DFT results

compound; space group; system; method; remark; result; expt.
monoclinic SrBiO3; -; (001) plane strained biaxially by +1.5%; HSE06@PBE; -; computed bandgap 1.07 eV; -
tetragonal yttrium nickel borocarbide (YNi2B2C); I4/mmm, No. 139; pressure: 15 GPa; PBE; -; D(E) averaged from about 0.2 eV below to about 0.2 eV above EF 0.458 states/eV per atom; -
cubic BaTiO3; Pm-3m; -2% biaxial strain in the (001) plane; GW (G0W0@PBE); -; computed bandgap 2.98 eV; unstrained BaTiO3 (Pm-3m): band gap 3.41 eV (thermal gap from high-temperature equilibrium conductivity (above 600 C), conductivity minimum vs PO2)
rhombohedral IrCu6Al; R-3m, No. 166; (0001) plane strained biaxially by -1%; MACE-MPA-0 (machine-learned potential); -; cell volume per atom 12.5 Å3/atom; -
monoclinic CoBi2VO6; C2/c, No. 15; -; r2SCAN; -; maximum local spin moment 2.660 Bohr magnetons; -
trigonal Si3Ge2Sn; P3m1, No. 156; -1% [1-100] uniaxial strain; PBEsol; -; D(E) averaged from about 0.2 eV below to about 0.2 eV above EF 0.091 states/eV per atom; -
CuAgCl2; P-4m2; at 3 GPa; MACE-MPA-0 (machine-learned potential); "doubtful: it relaxed to a cell whose proportions differ from the given one's by over 8%; without LO-TO splitting"; highest optical phonon frequency at Γ 235 cm⁻¹; -
cubic La3GdPt4Bi4; P-43m, No. 215; +0.75% [001] uniaxial strain; MACE-MPA-0 (machine-learned potential); -; "energy relative to the unstrained structure 0.452 meV/atom; tension-positive uniaxial stress 0.689 GPa"; -
hexagonal La2HfN2S2; P-6m2, No. 187; -; PBE; -; ΔHf -1.41 eV/atom; -
ZrWMo4N6; P3m1; -; PBEsol; -; ΔHf -0.73 eV/atom; -
layered perovskite Sr2MoO4; I4/mmm; -0.8% biaxial strain in the (100) plane; PBE; -; computed bandgap 0.00 eV; unstrained Sr2MoO4 (I4/mmm): band gap 0 eV (a metal, no gap)
hexagonal TaVC2; P-6m2, No. 187; -1% [0001] uniaxial strain; PET-OMat-S (machine-learned potential); -; cell volume per atom 10.1 Å3/atom; -